With PBEsol, we obtain for GeSiN2O in Cm, #8 (-3.6% biaxial strain in the (001) plane) a lattice constant a of 9.827 Å, a lattice constant b of 2.877 Å, a lattice constant c of 4.831 Å, a density of 3.935 g/cm³, a mean distance to the nearest neighbour of 1.695 Å and a longest distance from Ge to its first shell of neighbours of 1.831 Å.
Calculations on tetragonal perovskite SrHfO3 with PBEsol (remark: without LO-TO splitting) yield a highest zone-center phonon frequency of 827 cm⁻¹.
Calculations on NbWTi2O8 in Imm2, #44 (+2% uniaxial strain along [010]) with PBE yield a longest distance from Ti to its first shell of neighbours of 2.076 Å and a mean transverse strain of -0.362 %.
Calculations on brannerite-type MnV2O6 (-2% biaxial strain in the (010) plane) with PBEsol yield a lattice constant a of 9.082 Å, a lattice constant b of 3.542 Å, a lattice constant c of 6.428 Å, a density of 4.435 g/cm³, a mean distance to the nearest neighbour of 1.761 Å and a shortest distance from Mn to its first shell of neighbours of 1.943 Å. In the lab, MnV2O6 (C2/m) shows a = 9.301, b = 3.532, c = 6.752 Å (powder XRD, on the paper's own axes).
Calculations on γ-GaSe in R3m (+3% biaxial strain in the (0001) plane) with PET-MAD-S 1.6+D3(BJ) (machine-learned potential) yield a volume of 25.3 Å³ per atom. Experiment gives unstrained GaSe (P63/mmc) a volume of 24.13 Å³/atom (diffraction).
With PET-OMat-S (machine-learned potential), we obtain for KZnCO3F in P-6m2, #187 (remark: without LO-TO splitting) a highest zone-center phonon frequency of 1452 cm⁻¹.
With PBE, we obtain for CsSrCl3 in P1, #1 (+0.75% shear strain between [100] and [010]) an energy relative to the unstrained cell of 0.042 meV/atom and a shear stress of 0.046 GPa.
With AM05, we obtain for TaNb in Cmmm, #65 a computed band gap of 0.00 eV.
Calculations on Pb3SiO in Pm-3m, #221 with r²SCAN yield a formation energy of -0.09 eV per atom.
Calculations on CaSrTi2O6 in Fm-3m with PBEsol (remark: without LO-TO splitting) yield a highest zone-center phonon frequency of 857 cm⁻¹.
Calculations on GaAlAs2 in Cm with PBEsol+D3(BJ) yield a mean electron effective mass of 0.09 electron masses.
With BLYP, we obtain for KLaTi2O6 in P4/mmm, #123 (P4/mmm order with 67% unlike pairs) an energy relative to the P4/mmm order with 33% unlike pairs of 18.44 meV/atom.
Calculations on VTa in Cmmm with PBE yield a volume of 16.1 Å³ per atom.
With revTPSS, we obtain for In3GaO6 in R3, #146 a computed smallest direct gap of 1.313 eV.
With r²SCAN+D3(BJ), we obtain for MgZn3S4 in P3m1, #156 (-3.6% uniaxial strain along [0001]) a computed band gap of 2.97 eV. In experiments on Zn0.75Mg0.25S (alloy, P63mc), the band gap is 3.95 eV (film, 300 K, optical transmission).
Calculations on Ni2Ge in Pnma (-0.75% biaxial strain in the (001) plane) with PBEsol yield a computed band gap of 0.00 eV.
Calculations on Tl3AsSe3 in R3m, #160 (-1% biaxial strain in the (10-10) plane) with WC yield a hole mass (harmonic mean over directions) of 0.481 m_e, an energy relative to the unstrained cell of 0.651 meV/atom and a mean in-plane stress, positive in tension of -0.382 GPa.
With vdW-DF2, we obtain for HfZrO4 in P-4m2, #115 (+1% uniaxial strain along [110]) a mean electron effective mass of 0.96 electron masses.
Calculations on stannite-type Cu2ZnGeTe4 with PBEsol yield a volume of 26.6 Å³ per atom.
With GFN1-xTB (tight binding), we obtain for α-Sn (+0.75% biaxial strain in the (001) plane) an energy relative to the unstrained cell of 0.710 meV/atom and a mean in-plane stress, positive in tension of 0.433 GPa.
Calculations on Ba2YNbO6 in Fm-3m, #225 (+0.75% biaxial strain in the (001) plane) with PET-MAD-S 1.6 (machine-learned potential) yield an energy relative to the unstrained cell of 1.602 meV/atom and a mean in-plane stress, positive in tension of 2.251 GPa.
With PBE, we obtain for Fe2NbGe2 in Pbcm a largest spin moment on one atom of 1.930 μB.
Calculations on WMoN2 in P63/mmc (-1.5% biaxial strain in the (0001) plane) with PET-OMat-S (machine-learned potential) yield a lowest optical phonon at the zone centre (negative if imaginary) of 77.84 cm⁻¹.
Calculations on MnFeNi2 in Pmmm, #47 with optB86b-vdW yield a computed band gap of 0.00 eV.